Simulation summary

Crystal; Symmetry; Theory; Remark; Result; expt.
CsKSe; Pnma; r2SCAN+rVV10; -; "E above hull 0.0 meV/atom; cohesive energy Ec 2.81 eV per atom; density ρ 3.70 g/cm3"; -
Rb6UMo4O18; C2/c; r2SCAN; -; "distance between the nearest molybdenum and oxygen atoms 1.74 angstrom; distance between the nearest uranium and oxygen atoms 1.82 angstrom; distance between the nearest rubidium and oxygen atoms 2.79 angstrom"; -
BaAg9Zn3; C2/m; r2SCAN; -; formation energy from the elements -0.10 eV per atom; -
La3Rh7Pd2; R-3m; r2SCAN; -; "L* value 82; a* 1; b* 4; C* (CIELAB color) 4"; -
C17H16ClCuN3O2; P21; r2SCAN+rVV10; -; "conduction-band density-of-states effective mass 16 m_0; CB effective density of states at 300 K 1.6e+21 per cm³; energy separation to the next conduction band of the same spin 0.00 eV; exchange splitting between the conduction band minima of the two spin channels 1.26 eV; mh* 26 m_0; effective hole mass for density of states calculations 13 m_0"; -
Rh3ZnGa2; P4/mmm; r2SCAN; -; "imaginary part of the interband dielectric function at 0.5 eV 16; imaginary part of the interband dielectric function at 0.75 eV 15; imaginary part of the interband dielectric function at 1 eV 17; imaginary part of the interband dielectric function at 1.25 eV 19; imaginary part of the interband dielectric function at 1.5 eV 19; imaginary part of the interband dielectric function at 2 eV 18"; -
NaNiAsO4; R-3; r2SCAN+U; -; VB1–VB2 splitting in the spin channel of the VBM 0.00 eV; -
Tb2Hf2O5S2; I4/mmm; r2SCAN; -; formation energy from the elements -3.42 eV per atom; -
C3H3O2N4I; P-1; r2SCAN+rVV10; -; "distance between the nearest carbon and hydrogen atoms 1.09 angstrom; distance between the nearest oxygen and nitrogen atoms 1.22 angstrom; minimum N–N interatomic distance 1.30 angstrom; distance between the nearest carbon and nitrogen atoms 1.35 angstrom; distance between the nearest carbon and iodine atoms 2.06 angstrom"; -
CsAlP2TeS6; C2; r2SCAN+rVV10; -; "electron effective mass along b 0.72 m_0; effective electron mass at 7° to the a direction 2.8 m_0; me* (7° from c*) 11 m_0"; -
Pb2HgO2(SO4); C2; r2SCAN shifted to the HSE06 gap; -; "refractive index along c* at a wavelength of 589 nm 2.02; nb(589 nm) 2.04; index of refraction along a at a wavelength of 589 nm 2.11"; -
V2Ni5Ir2; P-1; r2SCAN; -; "distance between the nearest nickel and iridium atoms 2.48 angstrom; distance between the nearest vanadium and nickel atoms 2.48 angstrom; minimum Ni–Ni interatomic distance 2.49 angstrom"; -
Sc3PtSi3; C2/m; r2SCAN; -; Fermi-level density of states 0.41 per eV per atom; -
SrAu2In2; Pnma; r2SCAN; -; maximum ρλ over the transport axes 28.7 ×10⁻¹⁶ Ω m²; -
Pd8AuIn2; C2/m; r2SCAN; -; "imaginary part of the interband dielectric function at 3 eV 10; imaginary part of the interband dielectric function at 5 eV 5.4"; -
Ca3Al2Sb4; C2/c; r2SCAN+rVV10; -; "principal component of the electric field gradient at the aluminum site 0.62 ×10²¹ V/m²; asymmetry parameter η of the Al EFG tensor 0.76; magnitude of the Al quadrupole coupling constant 2.21 MHz; highest ν_NQR(Al) 0.608 MHz"; -
Ce2NBr3; I41/a; r2SCAN+U; -; "E above hull 0.0 meV/atom; density ρ 5.38 g/cm3"; -
Sr2CaAsN; P4/mmm; r2SCAN + spin-orbit coupling; -; "valence-band spin-splitting energy 0.00 meV; valence-band spin-splitting constant 0.00 eV Å; conduction-electron spin splitting 0.00 meV; spin-splitting parameter α of the conduction band 0.00 eV Å"; -
Tm3Au3Sb4; I-43d; r2SCAN shifted to the HSE06 gap; 4f levels left out; "refractive index extrapolated to infinite wavelength 4.61; high-frequency relative permittivity 21.3; optical constant n at 589 nm 5.38; optical absorption edge at 1 μm⁻¹ (direct transitions only) 1.28 eV; calculated absorption onset energy minus bandgap 0.31 eV; optical absorption edge at 10 μm⁻¹ (direct transitions only) 1.62 eV"; -
Mg4Pt2GaAl; P-6m2; r2SCAN; -; "imaginary part of the interband dielectric function at 0.5 eV 7.7; imaginary part of the interband dielectric function at 0.75 eV 10; imaginary part of the interband dielectric function at 1 eV 22; imaginary part of the interband dielectric function at 1.25 eV 16; imaginary part of the interband dielectric function at 1.5 eV 11; imaginary part of the interband dielectric function at 2 eV 15"; -
Sr2OBrCl; C2/m; HSE06; -; calculated bandgap 4.85 eV; -
FeNiAu; Imm2; r2SCAN; -; Fermi-level density of states 0.52 per eV per atom; -
CaMg4Ag2; P42/mnm; r2SCAN; -; "real part of the relative permittivity at 633 nm -19; Im(ε) at 633 nm 14"; -
MnTiV2O6; P1; r2SCAN+U shifted to the HSE06 gap; -; "refractive index extrapolated to infinite wavelength 2.35; high-frequency relative permittivity 5.51; optical constant n at 589 nm 2.57; Δn (long-wavelength limit) 0.154; optical anisotropy Δn (589 nm) 0.294; optical absorption edge at 1 μm⁻¹ (direct transitions only) 2.35 eV"; -
MnNi4Zn7; P-1; r2SCAN; -; maximum ρλ over the transport axes 18.2 ×10⁻¹⁶ Ω m²; -
Ni2SbSe2; P63/mmc; r2SCAN+rVV10; -; "unscreened plasma energy of the conduction electrons 3.26 eV; lowest of the three principal unscreened plasma energies 2.34 eV; lowest plasmon frequency 7.43 eV; solar absorptivity of the opaque material 46 %; visible transmittance T_vis at a film thickness of 10 nm 24 %; hyperbolic bandwidth 0.00 eV"; -
Ca2CuAu3; Fmmm; r2SCAN; -; Fermi-level density of states 0.30 per eV per atom; -
RbPuGeS4; P-1; r2SCAN+rVV10; -; "4p orbital population per Rb atom (occupied states) 6.0; band center ε_4p − E_VBM of occupied Rb states -11.00 eV; 6d orbital population per Pu atom (occupied states) 1.9; 5f orbital population per Pu atom (occupied states) 5.3; band center ε_5f − E_VBM of occupied Pu states -0.65 eV; 4s orbital population per Ge atom (occupied states) 1.1"; -
Rb2CrF6; Fm-3m; r2SCAN+U; -; atomic volume 17.0 Å³ per atom; volume 17.20 Å³/atom (diffraction)
V4MnRu; Cmmm; r2SCAN; -; maximum ρλ over the transport axes 18.7 ×10⁻¹⁶ Ω m²; -
TiCuZn6; Amm2; r2SCAN; -; "Bader volume averaged over Ti sites 11.1 Å3; Bader volume averaged over Cu sites 14.1 Å3; Bader volume averaged over Zn sites 14.6 Å3"; -
Fe4Rh5Pt; P4/mmm; r2SCAN; -; "DOS at EF with SOC 0.56 per eV per atom; cohesion energy calculated with SO coupling 5.16 eV per atom"; -